Formula & Symmetry & Case & Method & Volume [Å³/atom] & experiment \\
\hline
MnNaAs & P4/nmm, No. 129 & -2.4% biaxial strain in the (110) plane & DFT-PBEsol & 18 & unstrained MnNaAs (P4/nmm): volume 20.87 Å³/atom (diffraction) \\